{"compound": "VMnSi2", "space_group": "F-43m", "method": "DFT (LDA)", "ΔHf [eV/atom]": -0.12}
{"compound": "ScLaRu2Sn2", "space_group": "P4mm, #99", "method": "optB88-vdW", "remark": "doubtful: it includes the strain energy of another functional's geometry", "ΔHf [eV/atom]": -0.47}
{"compound": "SnHfO3", "space_group": "R3c, #161", "system": "lattice fixed to that of ZnHfO3", "method": "SevenNet-l3i5 (machine-learned potential)", "Γ-point frequency of the computational cell's topmost phonon branch [cm^-1]": 957.0}
{"compound": "fluorite-type PtGa2", "space_group": "Fm-3m, #225", "system": "uniaxially strained by +2% along [001]", "method": "DFT (r2SCAN)", "electrical resistivity at 300 K [uOhm cm]": 11.1, "experimental value": "unstrained PtGa2 (Fm-3m): resistivity 19.05 μΩ cm (single crystal, 293 K, four-probe)"}
{"compound": "KNbTe2", "space_group": "P-6m2, #187", "method": "DFT-PBEsol", "CBM effective mass [m0]": 0.65}
{"compound": "Pb2ZnS3", "space_group": "C2/m, #12", "method": "hybrid DFT (HSE06)", "cell volume per atom [Å³/atom]": 24.1}
{"compound": "VMoSSe3", "space_group": "P3m1, #156", "system": "lattice fixed to that of NbMoSSe3", "method": "DFT (LDA)", "density of states within about 0.2 eV of the Fermi energy [states/eV per atom]": 0.286, "DOS spin polarization near EF [%]": -42.78, "largest atomic spin magnetic moment [μ_B]": 0.922}
{"compound": "nickel diselenide", "space_group": "P-3m1, #164", "system": "-2.4% biaxial strain parallel to (0001)", "method": "HSE06+D3(BJ)", "density of states within about 0.2 eV of the Fermi energy [states/eV per atom]": 0.332, "average Fermi velocity [10⁵ m/s]": 5.913, "energy difference ΔE with respect to the unstrained lattice [meV/atom]": 13.44, "mean in-plane normal stress in the tension-positive convention [GPa]": -5.468}
{"compound": "CsTlIn2I4", "space_group": "P2/m, #10", "system": "uniaxially strained by +0.5% along [010]", "method": "DFT-PBEsol", "relative permittivity εr (electronic contribution, averaged over directions)": 5.604, "orientationally averaged refractive index in the long-wavelength limit": 2.367}
{"compound": "CuHg2GaSe4", "space_group": "I-42m, #121", "method": "DFT-PBEsol", "ΔHf [eV/atom]": -0.32}
{"compound": "Na2ZrO3", "space_group": "C2/c", "method": "DFT (r2SCAN)", "remark": "without LO-TO splitting", "maximum zone-center phonon frequency (no LO-TO splitting) [cm^-1]": 717}
{"compound": "Hf3SSe4Te", "space_group": "P3m1, #156", "system": "uniaxially strained by +1% along [11-20]", "method": "LDA+SOC", "density of states within about 0.2 eV of the Fermi energy [states/eV per atom]": 0.189}
{"compound": "β-vanadium pentoxide", "space_group": "P21/m, #11", "system": "uniaxially strained by -1.2% along [100]", "method": "TPSS", "calculated direct band gap [eV]": 1.821, "experimental value": "unstrained V2O5 (Pmmn): smallest direct gap 2.3 eV (powder, diffuse reflectance)"}
{"compound": "InGaAl2P3Sb", "space_group": "Cm", "method": "DFT-PBEsol", "Vickers hardness predicted by an empirical model [GPa]": 5.717, "speed of sound (longitudinal, polycrystalline) [km/s]": 5.501, "polycrystalline shear wave velocity [km/s]": 3.070, "Debye temperature from elastic wave velocities [K]": 355.7}
{"compound": "ScGeNO2", "space_group": "Imma, #74", "method": "hybrid DFT (HSE06)", "calculated bandgap energy [eV]": 2.53}
{"compound": "Ba2La4SO7", "space_group": "R3m, #160", "method": "hybrid DFT (HSE06)", "remark": "without LO-TO splitting", "maximum zone-center phonon frequency (no LO-TO splitting) [cm^-1]": 469}
{"compound": "Co2Al3Si", "space_group": "Pn-3m", "method": "PET-OMAD-S (machine-learned potential)", "polycrystalline shear wave velocity [km/s]": 3.838, "Debye temperature from elastic wave velocities [K]": 529.1}
{"compound": "MgHfPd2", "space_group": "P4/mmm, #123", "method": "DFT-PBEsol", "cell volume per atom [Å³/atom]": 17.1}
{"compound": "LiTaOsPb", "space_group": "F-43m, #216", "method": "DFT-PBEsol", "elastic modulus C44 [GPa]": 83.79, "Poisson's ratio (Voigt–Reuss–Hill average)": 0.335, "speed of sound (longitudinal, polycrystalline) [km/s]": 4.168, "polycrystalline shear wave velocity [km/s]": 2.074, "Debye temperature from elastic wave velocities [K]": 274.0}
{"compound": "niobium digermanide", "space_group": "Fddd, #70", "method": "DFT (r2SCAN)", "density of states within about 0.2 eV of the Fermi energy [states/eV per atom]": 0.342}
{"compound": "MnCoTe", "space_group": "F-43m, #216", "system": "uniaxially strained by +3% along [111]", "method": "DFT (r2SCAN)", "magnetic moment per atom [μB per atom]": 1.33}
{"compound": "ordered Mg0.5Cd0.5", "space_group": "P4/mmm, #123", "method": "DFT (r2SCAN)", "calculated bandgap energy [eV]": 0.00}
{"compound": "Sc2GeTe", "space_group": "R3m, #160", "method": "DFT (r2SCAN)", "remark": "doubtful", "electrical resistivity at 300 K [uOhm cm]": 41.6}
{"compound": "RbCdInBr6", "space_group": "P312, #149", "method": "DFT (r2SCAN)", "remark": "without LO-TO splitting", "maximum zone-center phonon frequency (no LO-TO splitting) [cm^-1]": 185}
{"compound": "PtIr", "space_group": "Pmmn, #59", "method": "DFT (LDA)", "density of states within about 0.2 eV of the Fermi energy [states/eV per atom]": 1.076, "average Fermi velocity [10⁵ m/s]": 4.189}
{"compound": "AuCu3", "space_group": "Pmm2, #25", "system": "lattice fixed to that of AuAg3", "method": "hybrid DFT (HSE06)", "density of states within about 0.2 eV of the Fermi energy [states/eV per atom]": 0.239, "average Fermi velocity [10⁵ m/s]": 11.81}
{"compound": "Pb6SeSTe4", "space_group": "C2/m", "method": "hybrid DFT (HSE06)", "Γ-point frequency of the computational cell's topmost phonon branch [cm^-1]": 165.0, "alloy formation enthalpy from the P-3m1 parent compounds Pb3SeTe2 and Pb3STe2 [meV/atom]": 0.956}
{"compound": "BaPtAuIn", "space_group": "R3m, #160", "method": "DFT-PBEsol", "direction-averaged ρλ [10⁻¹⁶ Ω m²]": 15.29, "in-plane ρλ product [10⁻¹⁶ Ω m²]": 12.09, "product of resistivity and electron mean free path along the c direction [10⁻¹⁶ Ω m²]": 32.58, "Poisson's ratio (Voigt–Reuss–Hill average)": 0.322, "speed of sound (longitudinal, polycrystalline) [km/s]": 2.980, "polycrystalline shear wave velocity [km/s]": 1.527}
{"compound": "ZrNbV4", "space_group": "F-43m, #216", "method": "LDA (VWN)", "density of states within about 0.2 eV of the Fermi energy [states/eV per atom]": 1.767}
{"compound": "Mg3Zn2S5", "space_group": "C2/m", "method": "DFT (r2SCAN)", "lowest zone-centre optic mode frequency (negative when imaginary) [cm^-1]": 56.51, "relative permittivity εr (electronic contribution, averaged over directions)": 6.123, "orientationally averaged refractive index in the long-wavelength limit": 2.475}
{"compound": "Sc2HfN3", "space_group": "I4/mmm, #139", "method": "SevenNet-l3i5 (machine-learned potential)", "bulk modulus B0 [GPa]": 230}
{"compound": "NaCaAt3", "space_group": "P63/mmc, #194", "method": "DFT-PBEsol", "cell volume per atom [Å³/atom]": 45.6}